Task: estimate the PBE result for In₄PN₃ [P-43m, no. 215].
Answer: volume 18.6 Å³/atom

Q: What does PBEsol give for w-InN (-3% (10-10) biaxial strain)?
A: The volume is 15.0 Å³/atom.
In experiments on unstrained InN (P63mc), the volume is 15.39 Å³/atom (diffraction).

Task: estimate the PBE result for ZrH₂ [Fm-3m, no. 225] (constrained to the TiH₂ lattice).
Answer: theoretical energy band gap 0.00 eV

Q: What does r2SCAN give for MnMgSeTe [Pmm2, no. 25] (remark: not the ground state)?
A: The net magnetic moment μ is 1.25 μ_B/atom.

Q: What does PET-OMat-S (machine-learned potential) give for In₃Au₇ [C2, no. 5]?
A: The lowest zone-centre optic mode frequency (negative when imaginary) is 12.90 cm-1.

Q: What does LAK give for TlTaS3 [Pnma] (remark: doubtful: it includes the strain energy of another functional's geometry)?
A: The ΔEf is -1.03 eV per atom.

Q: What does PBE+rVV10L give for PdMn [P4/mmm, no. 123]?
A: The ΔEf is -0.25 eV per atom.

Q: What does PBE give for a 2D sheet of NbTe₂ (constrained to the MoTe₂ lattice)?
A: The DOS within ~0.2 eV of EF is 1.280 states/eV per atom.

Q: What does r2SCAN give for SiSe₂ [P6₂22, no. 180]?
A: The density is 3.244 g/cc, the average nearest-neighbor distance is 2.298 Å, the lattice parameter a is 6.715 Å, the length of lattice vector c is 7.316 Å and the ⟨dNN⟩ (Se site, 2-fold coordination) is 2.298 Å.
Experimentally, SiSe2 (Ibam) has a density of 3.65 g/cm³.

Q: What does MACE-MPA-0 (machine-learned potential) give for TiPt₂Co₂Ge [P-6m2, no. 187]?
A: The lowest zone-centre optic mode frequency (negative when imaginary) is -47.88 cm-1.

Q: What does PBE give for Ni₅Co₄Fe₂Mn [Pmm2, no. 25] (+0.8% (001) biaxial strain)?
A: The maximum first-shell Ni–neighbour separation r_max is 2.538 Å and the relative change in the (001) interplanar spacing is -0.959 %.

Q: What does r2SCAN give for NiCo₅Fe₆ [Cmmm, no. 65] (+0.5% (001) biaxial strain)?
A: The volume is 11.5 Å³/atom.

Q: What does PBE give for Mo4GaTe8 [F-43m] (+2% biaxial strain in the (001) plane)?
A: The largest atomic spin magnetic moment is 0.194 μ_B, the total energy per atom referenced to zero strain is 6.313 meV per atom and the average in-plane stress (tensile positive) is 2.003 GPa.

Q: What does PBE give for Ga₂Ni₃La [P-62m, no. 189]?
A: The net magnetic moment μ is 0.00 μ_B/atom.

Q: What does PBEsol give for Fe₆LiGe₄ [R-3m, no. 166]?
A: The volume is 12.4 Å³/atom.
Measurements on it find a volume of 13.13 Å³/atom (diffraction).

Q: What does PBE+U give for Mn₃LiF₇ [C2/c, no. 15]?
A: The theoretical k-mesh bandgap (can be wider than the actual bandgap, values under 0.1 eV given as 0) is 2.53 eV.